First-principles data

According to AM05, orthorhombic Ni2CuCa2 [Immm, orthorhombic] has an electronic DOS in a window of about ±0.2 eV centered on the Fermi energy of 0.495 states/eV per atom. At the HSE06 level, trigonal Te [P3_121, trigonal] shows a volume of 36.5 Å3/atom. In the lab, it shows a volume of 33.94 Å³/atom (diffraction). According to DD-r²SCANH, 2H-MoTe2 [P6_3/mmc, hexagonal] (-2% biaxial strain in the (0001) plane) has a calculated energy gap of 1.10 eV. As measured, unstrained MoTe2 (2H, P63/mmc) has a band gap of 0.88 eV (300 K, infrared measurement at ambient conditions). At the SevenNet-0 (machine-learned potential) level, trigonal AlHf2Zr3C2 [P3m1, trigonal] shows an elastic modulus C44 of 33.73 GPa, a ν_H of 0.343, a polycrystalline longitudinal sound velocity of 4.732 km/s, an aggregate shear-wave velocity V_S of 2.313 km/s and a Θ_D (elastic) of 294.3 K. At the r2SCAN level, tetragonal AuPt2Hf [I4/mmm, tetragonal] (-1% biaxial strain in the (001) plane) shows a length of lattice vector a of 4.026 Å, a unit-cell parameter c of 8.147 Å, a crystal density of 19.26 g/cc, a mean NN distance of 2.847 Å, a distance from gold to the closest atom in its first coordination shell of 2.847 Å and a d_max from Au to its first coordination shell of 2.864 Å. At the r2SCAN level, triclinic Zr2Zn3Cs2S8 [P-1, triclinic] shows a volume of 27.4 Å3/atom. At the r²SCAN+rVV10 level, Sn4TeS5 [Cm] shows a formation energy per atom of -0.46 eV/atom. According to HSE06, pyrochlore Sc2Si2O7 [Fd-3m, cubic] (remark: without LO-TO splitting) has a highest optical phonon frequency at Γ of 889 cm⁻¹. According to PBEsol, trigonal SnAlO3 [P-31m, trigonal] has a volume of 13.8 Å3/atom. According to optB88-vdW, ZrS2 [C2/m] has a volume of 22.7 Å3/atom. At the r2SCAN level, orthorhombic Ca2SrSSe2 [Immm, orthorhombic] (-2.4% biaxial strain in the (001) plane) shows a calculated minimum direct band gap of 2.971 eV. According to SevenNet-0 (machine-learned potential), tetragonal PdPtNi2 [P4/mmm, tetragonal] has a formation energy per atom of -0.04 eV/atom. At the r2SCAN level, orthorhombic ordered In0.4Al0.6As0.4Sb0.6 [Imm2, orthorhombic] shows a lowest zone-center optical phonon frequency (negative if imaginary) of 40.98 cm⁻¹. According to PBEsol, rhombohedral Ir2PtSi4 [R-3m, rhombohedral] (at 3 GPa) has an electronic DOS in a window of about ±0.2 eV centered on the Fermi energy of 0.325 states/eV per atom. According to GLLB-SC, orthorhombic CN [Pnnm, orthorhombic] (+0.5% uniaxial strain along [010]) has a calculated energy gap of 5.46 eV. According to PBEsol, tetragonal Fr2GeCl4 [I4/mmm, tetragonal] has a volume of 33.8 Å3/atom.